Ag11ScLi2B4 in P-3m1, No. 164 by r²SCAN => shear modulus 38 GPa, Young's modulus 98 GPa
Bi3LaGe3Se3S9 in R3c, No. 161 by r²SCAN => shear modulus 23 GPa, Young's modulus 57 GPa
chalcopyrite CdGeAs2 in I-42d, No. 122 by r²SCAN => shear modulus 31 GPa, Young's modulus 80 GPa [experiment: shear modulus 29.5 GPa, Young's modulus 76.2 GPa]
SnCs5As2P in Pnma, No. 62 by r²SCAN+rVV10 => shear modulus 7 GPa, Young's modulus 19 GPa
ZnGeN2 in Pna21, No. 33 by r²SCAN => shear modulus 103 GPa, Young's modulus 260 GPa
Al3Ga4Ge14P7 in Pmm2, No. 25 by r²SCAN => shear modulus 55 GPa, Young's modulus 134 GPa
CdMgP4 in Pc, No. 7 by r²SCAN => shear modulus 27 GPa, Young's modulus 71 GPa
Ga3CuAs2Te2 in P-4m2, No. 115 by r²SCAN+rVV10 => shear modulus 36 GPa, Young's modulus 91 GPa